Computed values

compound, space group, theory, remark, result, measured
SbAsO4, P21/m, r²SCAN+rVV10, -, "electrons per atom (filled shells, As 4p) 1.2; band centre from the valence band top (filled shells, As 4p) -5.31 eV; electrons per atom (filled shells, O 2p) 5.0; band centre from the valence band top (filled shells, O 2p) -3.13 eV", -
BaPd2Sn2, C2/m, r2SCAN, -, quadrupole coupling size (Pd) 96.4 MHz; highest NQR line (Pd) 27.4 MHz; field gradient Vzz (Sn) 14.6 ×10²¹ V/m²; field gradient's asymmetry (Sn) 0.16, -
MnCu6Ge2, C2/m, r2SCAN, -, field gradient Vzz (Mn) 1.09 ×10²¹ V/m²; field gradient's asymmetry (Mn) 0.91; quadrupole coupling size (Mn) 8.68 MHz; highest NQR line (Mn) 2.33 MHz; field gradient Vzz (Ge) 8.57 ×10²¹ V/m²; field gradient's asymmetry (Ge) 0.09, -
lanthanum aluminum hydride (LaAlH6), "R-3m, No. 166", HSE06, -, calculated least direct gap 4.03 eV; calculated band gap with spin-orbit coupling 3.36 eV, -
lead palladium oxide (PbPd2O4), "I41/a, No. 88", r2SCAN, "metallic, and in good metals electrons carry most of the heat", bulk over shear modulus 2.42; longitudinal sound speed 4.58 km/s; transverse sound speed 2.36 km/s; mean sound speed 2.65 km/s; Debye temperature 342 K; minimum lattice thermal conductivity 0.98 W/(m K), -
Ba3U2O7, C2, r²SCAN+U, -, other spins edge below the valence band top 3.09 eV; other spins edge above the conduction band bottom 0.02 eV, -
hexagonal FeInO3, "P63/mmc, No. 194", r²SCAN+U shifted to the HSE06 gap, -, onset of direct absorption at 1 per μm 3.17 eV; calculated onset above band gap 0.10 eV; onset of direct absorption at 10 per μm 4.12 eV; direct absorption at 589 nm 0.00 per μm; efficiency of an ideal solar cell 0.5 μm thick by direct absorption 2.9 %, -
intermetallic Y3MgCu3, "Cmcm, No. 63", r2SCAN, -, resistivity times mean free path along worst axis 33.5 ×10⁻¹⁶ Ω m², -
barium yttrium titanium oxide (Ba3YTi2O9), "P-3m1, No. 164", HSE06, -, calculated band gap 0.00 eV, -
francium molybdenum bromide (Fr2MoBr6), "Fm-3m, No. 225", r²SCAN+U+rVV10, -, energy above hull 1 meV/atom; density 5.40 g/cm³; formation energy with spin-orbit coupling -1.355 eV/atom, -
RbAuSe2S, "C2/c, No. 15", r²SCAN+rVV10 shifted to the HSE06 gap, -, refractive index at 589 nm (along b) 2.67; refractive index at 589 nm (at 26° from c) 2.67; refractive index at 589 nm (at 43° from a) 3.40, -
copper cobalt telluride (Cu2CoTe3), "C2/m, No. 12", r2SCAN, -, volume 22.0 Å³ per atom, -
zinc arsenide (Zn3As2), "P42/nmc, No. 137", HSE06, -, calculated least direct gap 0.62 eV; calculated band gap with spin-orbit coupling 0.52 eV; calculated least direct gap with spin-orbit coupling 0.52 eV, Zn3As2 (I41/acd): band gap = 1.0 eV; Zn3As2 (phase not stated): band gap = 0.9 eV
rubidium potassium cobalt oxide (Rb2K4Co2O5), "P42/mnm, No. 136", r²SCAN+U, -, "electrons per atom (filled shells, O 2p) 5.3; band centre from the valence band top (filled shells, O 2p) -2.18 eV", -
potassium bismuth copper sulfide (K3Bi5Cu2S10), "Pnnm, No. 58", r²SCAN+rVV10, -, electron mass (along c) 0.17 m_e; electron mass (along b) 23 m_e; electron mass (along a) 34 m_e, -
calcium palladium gold nitride (Ca2PdAuN), "P4/mmm, No. 123", r2SCAN, -, field gradient Vzz (Ca) -6.50 ×10²¹ V/m²; field gradient's asymmetry (Ca) 0.17; quadrupole coupling size (Ca) 6.42 MHz; highest NQR line (Ca) 1.37 MHz; field gradient Vzz (N) 2.56 ×10²¹ V/m²; field gradient's asymmetry (N) 0.00, -